Computed values

- CaGaGeH [P3m1]: DFT (PBE) lattice constant a 4.165 Å, lattice constant c 4.810 Å, density 4.217 g/cm³, mean distance to the nearest neighbour 2.125 Å, shortest distance between two atoms 1.791 Å [experiment: a = 4.151, c = 4.8 Å (diffraction)]
- ScGaO3 [R3c]: DFT (PBEsol) volume 10.6 Å³/atom
- CsRbO2 (100) [Imm2], thickness t = 6.3 Å: DFT (PBE) ionization potential 1.93 eV
- HgMnO3 [Pm-3m], Ag_{Hg} center, x_Ag = 25%: PBEsol+U net spin moment of the cell 11.6 μB, largest spin moment on one atom 2.988 μB
- ZnInAlO4 [Imma]: MACE-MPA-0 (machine-learned potential) elastic Debye temperature 535.3 K
- Ge5Si3 [P1], neutral Ge-on-Si antisite (site 2 of 3), 32-atom cell, Si-rich: DFT (PBEsol) formation energy -0.04 eV
- Zr2Ta3 [R-3m], neutral V_{Zr} center, supercell of 35 atoms, under zirconium-rich conditions: DFT (PBEsol) formation energy 0.45 eV
- ZnTe (110), thickness t = 6.5 Å: HSE06@PBE ionization potential 5.77 eV [experiment: ionisation energy 5.76 eV ((110) face)]
- PbSnSe2Te [R3m], neutral Pb_{Sn} center, 35 atoms per supercell, pure elements as reference: rVV10 formation energy 0.23 eV
- W4Co4B2AsP [Pm]: MACE-MPA-0 (machine-learned potential) volume 11.4 Å³/atom
- SnGeSi [P3m1], In substituting for Ge (next to 1 Ge and 3 Sn), 1 in 8: PBEsol+D3(BJ) (remark: doubtful: it includes the strain energy of another functional's geometry) substitution energy 0.68 eV
- HfTiO4 (100) [C2/m], thickness t = 12.1 Å: hybrid DFT (HSE06) calculated band gap 4.70 eV [experiment: HfTiO4 (orthorhombic, Pbcn): optical gap 3.42 eV (nanostructure, nanocrystalline sputtered film, allowed indirect transition, optical transmission)]
- Sb4S3SeTe2 [Pm], free-standing 2D crystal, 1 layer thick: DFT (LDA) (remark: doubtful) ionization potential 5.35 eV
- 2H-WSSe, free-standing 2D crystal, 3 ML: rev-vdW-DF2 (remark: doubtful) electron effective mass 0.62 m_e
- Ba3CaH8 [Pm-3m], neutral Ba vacancy, 48-atom cell, from the pure elements: SevenNet-0 (machine-learned potential) formation energy 4.22 eV
- HfTi2NbSi8 [Pm], neutral Si vacancy (site 7 of 8), 24-atom cell, from the pure elements: DFT (r2SCAN) formation energy 1.04 eV
- cadmoselite (CdSe), (10-10) surface plane, thickness t = 18.6 Å: DFT (r2SCAN) calculated band gap 1.41 eV [experiment: bulk CdSe (hexagonal, P63mc): band gap 1.74 eV]
- CuMnO2 [P-1], Li_{Cu} center, on 1 of 8 sublattice sites: DFT (PBEsol) net spin moment of the cell 0.000 μB, largest spin moment on one atom 3.030 μB
- AgCuNiSn (110) [F-43m], thickness t = 8.9 Å: DFT (r2SCAN) density of states within about 0.2 eV of the Fermi level 0.417 states/eV per atom
- CuGaAl (110) [F-43m], thickness t = 10.1 Å: DFT (LDA) calculated band gap 0.00 eV
- Ga8Al2As3PSb6 [P1]: PET-MAD-S 1.6+D3(BJ) (machine-learned potential) volume 25.7 Å³/atom
- ScIn3O6 [R3]: DFT (PBE) electron effective mass 0.26 m_e
- Sc2Ge2Te5 [P-3m1], Al substituting for Ge, 1 in 8: DFT (r2SCAN) (remark: doubtful: it includes the strain energy of another functional's geometry) substitution energy -0.31 eV
- NaSnSb (10-10) [P6_3mc], thickness t = 7.5 Å: DFT (PBEsol) work function 3.58 eV